First-principles data

| Compound | Symmetry | Case | Functional | Remark | Result | lab value |
|---|---|---|---|---|---|---|
| ordered Hg₀.₅Zn₀.₅Te | P6₃mc, no. 186 | - | AM05 | - | formation energy -0.21 eV per atom | - |
| NbZrCrN₃ | I4mm, no. 107 | - | r2SCAN meta-GGA | doubtful: it includes the strain energy of another functional's geometry | formation energy -1.24 eV per atom | - |
| rhombohedral LaFeO₃ | - | under an applied pressure of 2 GPa | GGA-PBEsol | - | average volume per atom 11.7 Å^3/atom | LaFeO3 (Pnma) at ambient pressure: volume = 12.11 Å³/atom (diffraction) |
| HfZr2TiO8 | I-42m | - | HSE06 hybrid DFT | - | theoretical Eg 5.01 eV | - |
| GaInN2 | Cm | - | PET-OMAD-S (machine-learned potential) | - | formation energy -0.26 eV per atom | - |
| soda niter (NaNO₃) | - | under +0.75% shear between [0001] and [112̄0] | DFT-LDA | - | theoretical Eg 2.91 eV | - |
| MgI₂ | R3̄m, no. 166 | (0001) plane strained biaxially by +3%, remaining dimensions unchanged | PBE+D3(BJ) | - | mean nearest-neighbour (NN) spacing 2.950 Å; shortest I nearest-neighbour distance 2.950 Å; maximum distance from I to its first-shell neighbors 2.950 Å | - |
| PdP₂ | C2/c, no. 15 | - | GGA-PBE | - | harmonic average of the effective mass of holes over crystal directions 0.906 m₀ | - |
| Cs₂SeBr₆ | Fm3̄m, no. 225 | uniaxial strain ∥ [111]: -2.4% | HSE06@PBE | - | theoretical Eg 2.53 eV | - |
| wurtzite GaN | P63mc | +1% biaxial strain in the (0001) plane | GGA-PBE | - | average volume per atom 11.9 Å^3/atom | unstrained GaN (P63mc): volume = 11.52 Å³/atom (diffraction) |
| ordered Ge₀.₇₅Si₀.₂₅ | R3m, no. 160 | under biaxial strain of +2.4% in the (112̄0) plane | GGA-PBEsol | - | average volume per atom 23.0 Å^3/atom | - |
| VZnAs | C2, no. 5 | - | r2SCAN meta-GGA | - | average DOS within approximately ±0.2 eV of the Fermi level 0.717 states/eV per atom | - |